Calculated properties

indium monoiodide (space group Cmcm), ε_[010] = -1.6%, uniaxial by PET-OMat-S+D3(BJ) (machine-learned potential) -> energy relative to the unstrained cell 0.981 meV/atom, uniaxial stress, positive in tension -0.556 GPa
Co2OTe (space group P3m1) by DFT-PBEsol -> density of states within about 0.2 eV of the Fermi level 0.712 states/eV per atom, mean Fermi velocity 1.873 10⁵ m/s, spin polarisation near the Fermi level -29.18 %, largest spin moment on one atom 2.075 μB
LaBi5Al2O12 (space group Cm) by DFT-r2SCAN -> volume 15.1 Å³ per atom
Cs2MnF4 (space group I4/mmm), at 2 GPa by DFT-PBEsol -> lattice constant a 4.259 Å, lattice constant c 14.24 Å, density 5.100 g/cm³, mean distance to the nearest neighbour 2.333 Å, mean distance from the Mn site to its 6 nearest neighbours 2.112 Å [expt.: Cs2MnF4 (tetragonal, high-temperature form, I4/mmm) at ambient pressure: a = 4.31, c = 14.63 Å (X-ray powder diffraction)]
LaYTa2O8 (space group P2), (010)-plane biaxial strain: +2% by MACE-MPA-0 (machine-learned potential) -> energy relative to the unstrained cell 8.968 meV/atom, mean in-plane stress, positive in tension 5.223 GPa
ordered Mg0.5Cd0.5Se0.25Te0.75 (space group Amm2) by DFT-HSE06 -> calculated band gap 1.94 eV
ordered PbSe0.75S0.25 (space group Pm-3m) by optB88-vdW -> volume 29.8 Å³ per atom
AgInSeS (space group I212121) by DFT-r2SCAN -> volume 26.2 Å³ per atom
LaNiSi (space group I41md) by DFT-r2SCAN -> volume 20.4 Å³ per atom
ordered In0.5Ga0.5N (space group Cm), ε = +1% along [001], all other strain components zero by GFN1-xTB (tight binding) -> energy relative to the unstrained cell 0.626 meV/atom, uniaxial stress, positive in tension 1.340 GPa
ordered Ge0.2Si0.8C (space group R3m), at the lattice parameters of SnSi4C5 by GFN1-xTB (tight binding) -> mean electron effective mass 0.64 electron masses
ordered InSe0.5S0.5 (space group Pm), ε_[100] = -2%, uniaxial by PBE+D3(BJ) (remark: without LO-TO splitting) -> highest zone-center phonon frequency 286 cm⁻¹
InGa4Sb5 (space group R3m), -1.5% uniaxial strain along [0001] by DFT (LDA) -> energy relative to the unstrained cell 1.868 meV/atom, uniaxial stress, positive in tension -1.306 GPa
CaCoNiAs2 (space group I-4m2), (110)-plane biaxial strain: +2% by DFT-PBEsol -> strain normal to the (110) plane -2.204 %
WTi3O8 (space group C222), (010)-plane biaxial strain: +3% by PW91 -> net magnetic moment 0.08 μB per atom
ordered VTe1.5S0.5, ultrathin sheet by rSCAN (remark: doubtful: the result may have an error that comes from the set-up or the analysis) -> electron affinity 4.77 eV
half-Heusler MnNiSb (space group F-43m) by DFT-PBE -> density of states within about 0.2 eV of the Fermi level 0.248 states/eV per atom, mean Fermi velocity 8.032 10⁵ m/s, spin polarisation near the Fermi level 96.44 %, largest spin moment on one atom 3.592 μB [expt.: ordered moment 3.79 μB (for Mn, 15 K, polarized neutron scattering)]
RuCo2PtAl4 (space group Cmmm), (001)-plane biaxial strain: -1% by DFT-PBEsol -> density of states within about 0.2 eV of the Fermi level 0.334 states/eV per atom, energy relative to the unstrained cell 2.378 meV/atom, mean in-plane stress, positive in tension -3.177 GPa
TiVSi2 (space group R-3m) by DFT-PBE -> formation energy -0.22 eV per atom
In2ScAlO6 (space group P4/mmm) by DFT-PBEsol (remark: without LO-TO splitting) -> highest zone-center phonon frequency 828 cm⁻¹
Ba2ZrVS6 (space group P-3m1), (11-20)-plane biaxial strain: -1.5% by DFT-PBE -> largest spin moment on one atom 0.399 μB, energy relative to the unstrained cell 3.094 meV/atom, mean in-plane stress, positive in tension -1.352 GPa
Lu2Sc2Si3 (space group P-6m2), pressurized to 6 GPa by DFT-PBEsol -> lattice constant a 4.384 Å, lattice constant c 9.531 Å, density 5.486 g/cm³, mean distance to the nearest neighbour 2.556 Å, shortest distance from Si to its first shell of neighbours 2.396 Å, longest distance from Si to its first shell of neighbours 2.620 Å
Re3MoO12 (space group P4/mmm) by TPSS -> density of states within about 0.4 eV of the Fermi level 0.191 states/eV per atom
silver monoxide (space group P42/mmc) by DFT-r2SCAN -> density of states within about 0.2 eV of the Fermi level 0.436 states/eV per atom, mean Fermi velocity 3.579 10⁵ m/s